Calculated properties

| formula | symmetry | case | measured | functional | theoretical direct gap E_g,dir [eV] |
|---|---|---|---|---|---|
| black orthorhombic cesium lead triiodide | - | - | - | mTASK | 4.094 |
| chalcopyrite magnesium silicon nitride | - | - | MgSiN2 (Pna21): smallest direct gap 6.35 eV (film, optical transmittance) | LAK | 4.731 |
| TaVO5 | Pmc21 | - | - | HSE | 3.150 |
| BaSr2Mg3O6 | C2 | +1.5% shear strain between [100] and [010] | - | r²SCAN+D3(BJ)-ATM+SOC | 3.866 |
| ZnMoO4 (zinc molybdate) | I41/a | - | ZnMoO4 (wolframite, P2/c): band gap 3.22 eV | HSE | 3.246 |
| CsLuS2 | R-3m | - | - | HSE | 3.789 |
| Ti2N2S | Cmc21 | -2% uniaxial strain along [001] | - | HSE | 2.225 |
| chalcopyrite AgGaS2 | I-42d | +1.6% biaxial strain in the (110) plane, other dimensions held | unstrained AgGaS2 (I-42d): band gap 2.7 eV (77 K, photoluminescence excitation) | RS-DDH | 2.080 |